First-principles data

Compound & Symmetry & System & Method & Remark & Result & measured \\
\hline
hcp Co & P63/mmc & - & r²SCAN & - & volume 10.6 A^3/atom & volume 11.07 Å³/atom (diffraction) \\
tetragonal CuP2RuY & P4/nmm & spin-restricted & r²SCAN & - & bulk modulus 136 GPa & - \\
triclinic Ag5F12Li2 & P-1 & - & r²SCAN & - & volume 12.9 A^3/atom & - \\
orthorhombic BaRaS4Si & Pnma & - & r2SCAN+rVV10 & - & density 4.59 g/cc; cohesive energy Ec 4.89 eV/atom & - \\
triclinic BaGe2Se6Zn & P1 & - & HSEsol & - & calculated bandgap energy 2.57 eV & - \\
orthorhombic BaGdH6Rb & Imm2 & - & r²SCAN & - & volume 18.0 A^3/atom & - \\
monoclinic Bi2O2Se3Sr2 & C2/m & - & r²SCAN & - & density 6.42 g/cc; ΔE vs. competing phases -53 meV atom⁻¹; cohesive energy Ec 4.07 eV/atom & - \\
Cs8Co2Se6I3 & P1 & - & r2SCAN+rVV10 & the magnetic order is undecided & net spin moment 0.00 μB/atom & - \\
Lu2GaAlO6 & P21/c & - & r²SCAN & - & volume 10.3 A^3/atom & - \\
hexagonal ClNbSe & P6_3mc & - & r2SCAN+rVV10 & - & density 5.47 g/cc; ΔE vs. competing phases 16 meV atom⁻¹; cohesive energy Ec 4.89 eV/atom & - \\
CuFeO(PO4) & C2/c & - & r²SCAN & - & heat of formation -1.77 eV/atom & - \\
Rb2AgF5 & P4/mmm & - & r²SCAN & - & heat of formation -2.15 eV/atom & - \\
triclinic Cs2NSe6 & P-1 & - & HSE06 under pressure (with r2SCAN's cells and pressures) & - & derivative of the minimum direct HSE06 bandgap with respect to ln V 0.38 eV & - \\
DyCuSb2 & P4/nmm & - & r²SCAN & - & energy released on O2 uptake 9.51 eV per molecule; relative mass taken up as O2 in the first step 3.4 % & - \\
cubic AlPZn4 & F-43m & - & HSE & - & net spin moment 0.00 μB/atom & - \\
tetragonal CuIn2LiTe4 & I-4 & - & r2SCAN+rVV10 & - & volume 31.1 A^3/atom & - \\